Calculated properties

compound; symmetry; case; experiment; method; atomic volume [Å3/atom]
uranium cobalt boride (UCo4B4); P42/nmc; spin-paired calculation; UCo4B4 (P42/nmc): volume = 10.16 Å³/atom (diffraction); DFT (r2SCAN); 9.5